Computed values

mTASK run on monoclinic tungstia (space group #14), on the r2SCAN structure finished: calculated E_gap = 2.54 eV; vs lab value: band gap = 2.8 eV (monoclinic)
AM05 run on honeycomb lithium iridate finished: net spin moment = 0.00 Bohr magnetons per atom
DFT-PBEsol run on perovskite RbMnF3 (space group Pm-3m) finished: ΔHf = -2.50 eV/atom
r2SCAN+D3 run on Fe₂B₂O₅ (iron(II) pyroborate) (space group #2) (remark: D3 may have made this false) finished: spin moment of iron = 3.38 μ_B
G0W0 and the Bethe-Salpeter equation, for the lowest exciton, which may be dark or indirect run on wolframite indium orthotantalate, on the r2SCAN structure (remark: estimated for the indirect exciton, with the direct one at 5.25 eV) finished: calculated Eg (optical) = 5.05 eV
PBE+D3 run on Ga₂Ru (space group #70) finished: cell parameter a = 4.728 Å, b = 8.153 Å, c-axis length = 8.697 Å; vs lab value: a = 8.19, c = 8.712 Å (orthorhombic TiSi2 type, ceramic, powder XRD, on the paper's own axes)
DFT (r2SCAN) run on beta-manganous sulfide finished: spin moment of manganese = 4.12 μ_B; vs lab value: ordered moment = 5 μB (β, for Mn, 4.7 K)
optB88-vdW run on CdEuGeS₄ (space group #40) finished: cell parameter a = 10.181 Å, b = 10.104 Å, c-axis length = 6.501 Å
r2SCAN+rVV10 run on Re2P (space group Pnma) finished: energy required to separate the solid into free neutral atoms = 6.84 eV/atom
rev-vdW-DF2 run on inverse spinel magnesium thioindate (space group #74) finished: calculated smallest direct gap = 0.91 eV
DFT (r2SCAN) run on cubic barium difluoride, on the r2SCAN+rVV10 structure finished: clamped-ion dielectric permittivity ε(∞) = 2.28; vs lab value: electronic permittivity = 2.16
BLYP run on AlTa₄C₃ (space group #194) (remark: without LO-TO splitting) finished: highest Γ-point phonon frequency = 668 1/cm; vs lab value: highest zone-centre phonon = 685 cm⁻¹ (α, highest Raman-active mode, E1g, Raman spectroscopy)
hybrid DFT (HSE06) run on Rb₂CO₃ (dirubidium carbonate) (space group #14) finished: calculated smallest direct gap = 4.95 eV
PBE+D3 run on FeLa₄Sb₂S₁₀ (space group #57) finished: net spin moment = 0.24 Bohr magnetons per atom
hybrid DFT (HSE06) run on spinel V₂CuS₄ finished: net spin moment = 0.44 Bohr magnetons per atom
DFT (r2SCAN) run on δ-dierbium trisulfide (space group #11) finished: cell parameter a = 10.069 Å, b = 3.972 Å, c-axis length = 17.498 Å, lattice parameter β = 98.62 degrees
DFT (r2SCAN) run on IrO₂ (iridium(IV) oxide) (space group #136) finished: volume per atom = 10.6 Å³ per atom; vs lab value: volume = 10.68 Å³/atom (diffraction)
optB86b-vdW run on KB6 (space group Pm-3m) finished: calculated E_gap = 0.00 eV
rev-vdW-DF2 run on L21 GaTiNi₂ finished: spin moment of nickel = 0.00 μ_B, spin moment of titanium = 0.00 μ_B
optB86b-vdW run on orthorhombic lanthanum iron oxide (space group #62) finished: spin moment of iron = 2.49 μ_B; vs lab value: ordered moment = 4.4 μB (for Fe, at 110 K, by neutron diffraction, on a polycrystal)
revPBE run on cubic germanium(II) telluride (space group #225) finished: clamped-ion dielectric permittivity ε(∞) = 71.1; vs lab value: GeTe (R3m): electronic permittivity = 36 (295 K)
RPBE run on B1 rubidium bromide finished: static εr = 6.8; vs lab value: static permittivity = 4.86 (NaCl type)
r2SCAN0 run on 1T-iron diiodide, on the r2SCAN+U+rVV10 structure finished: calculated smallest direct gap = 4.16 eV
revPBE+D3 run on dimorphite (tetraarsenic trisulfide) (space group #62) finished: ΔHf = -0.05 eV/atom
BEEF-vdW run on zircon-type yttrium chromate(V) finished: aggregate shear modulus = 45.0 GPa, aggregate Young's modulus = 120 GPa, isotropic Poisson's ratio = 0.331, elastic constant C11 = 198 GPa, elastic constant C12 = 50.9 GPa, elastic constant C13 = 79.3 GPa
r2SCAN+D4 run on filled skutterudite Fe₄CaSb₁₂ finished: volume per atom = 22.6 Å³ per atom
r2SCAN-L run on Ni3Ti-type Pd₃Ti finished: cell parameter a = 5.541 Å, c-axis length = 9.051 Å; vs lab value: a = 5.48 Å (hexagonal)
PET-OMat (a learned potential that was trained on PBE), at its own relaxed structure and not DFT's run on antifluorite rubidium(I) oxide finished: ΔHf = -0.91 eV/atom; vs lab value: formation enthalpy = -330 kJ/mol (antifluorite, 298 K)
DFT (r2SCAN) run on InNbO₄ (indium orthoniobate) (space group #13) finished: elastic constant C44 = 70.3 GPa, elastic constant C66 = 60.1 GPa
SCAN run on corundum-type Ti2O3 (space group R-3c) finished: longitudinal sound speed = 8.81 km/s, S-wave velocity VS = 4.52 km/s, Debye temperature = 693 K; vs lab value: longitudinal speed of sound = 8.523 km/s (α-Al2O3 type, 300 K, Hill average of single-crystal constants, ultrasonic pulse), transverse speed of sound = 4.529 km/s (α-Al2O3 type, 300 K, Hill average of single-crystal constants, ultrasonic pulse), Debye temperature = 674 K (calorimetric, specific heat)
optB88-vdW run on sulvanite-type copper niobium sulfide finished: volume per atom = 20.8 Å³ per atom; vs lab value: volume = 20.80 Å³/atom (294 K, diffraction)
hybrid DFT (HSE06) run on ThSi2-type BaGe2 (space group I41/amd) finished: calculated E_gap = 0.00 eV; vs lab value: BaGe2 (orthorhombic, Pnma): band gap = 1.0 eV